{"formula": "Mg2HgN2", "sg": "I4/mmm", "xc": "r2SCAN", "lowest optical phonon at the zone centre (negative if imaginary) [cm⁻¹]": 117.2}
{"formula": "LaAuPdGe2", "sg": "I-4m2", "xc": "PBEsol", "bulk modulus [GPa]": 112}
{"formula": "Ag2SnSe3", "sg": "Imm2", "xc": "r2SCAN", "lattice constant a [Å]": 4.247, "lattice constant b [Å]": 12.73, "lattice constant c [Å]": 6.184, "density [g/cm³]": 5.676, "mean distance to the nearest neighbour [Å]": 2.577, "measured": "Ag2SnSe3 (cubic): density 7.05 g/cm³ (synthesized at 6.5 GPa and 1000 C, X-ray density)"}
{"formula": "MgPd2Cd3", "sg": "P6/mmm", "case": "cell parameters taken from MgPd2Zn3", "xc": "HSEsol", "lowest optical phonon at the zone centre (negative if imaginary) [cm⁻¹]": -106.6}
{"formula": "Co2Al2Si", "sg": "P-3m1", "case": "+2% axial strain in the [0001] direction", "xc": "PBEsol+DMFT", "largest lasting moment of a d shell in the paramagnet [μB]": 0.106, "largest instantaneous moment of a d shell [μB]": 1.316, "mass enhancement of the quasiparticles": 1.267}
{"formula": "Zn2LaS3", "sg": "P-3m1", "xc": "r2SCAN", "volume [Å³ per atom]": 19.3}
{"formula": "HgZn4Se2Te3", "sg": "R3m", "case": "+2.4% axial strain in the [11-20] direction", "xc": "PET-OMat-S+D3(BJ) (machine-learned potential)", "remark": "without LO-TO splitting", "highest zone-center phonon frequency [cm⁻¹]": 215}
{"formula": "cubic SrFeO3", "case": "+1.5% equibiaxial strain in (110)", "xc": "PBEsol", "remark": "without LO-TO splitting", "highest zone-center phonon frequency [cm⁻¹]": 531, "measured": "unstrained SrFeO3 (cubic perovskite, Pm-3m): highest zone-centre phonon 559 cm⁻¹ (300 K, far-infrared ellipsometry)"}
{"formula": "rhombohedral LaAlO3", "sg": "R-3c", "case": "+1.5% shear strain between [1-100] and [11-20]", "xc": "r2SCAN", "mean distance to the nearest neighbour [Å]": 2.022, "shortest distance from O to its first shell of neighbours [Å]": 1.897, "longest distance from O to its first shell of neighbours [Å]": 1.909}
{"formula": "Na4Cl3Br", "sg": "Pm-3m", "xc": "r2SCAN", "highest zone-centre vibration of the computed cell [cm⁻¹]": 202.5}
{"formula": "NaPtPS4", "sg": "I4/mcm", "xc": "PBEsol", "mean electronic relative permittivity": 5.619, "long-wavelength refractive index (mean over directions)": 2.370}
{"formula": "CdLa3O", "sg": "Pm-3m", "xc": "PBEsol", "volume [Å³ per atom]": 25.1}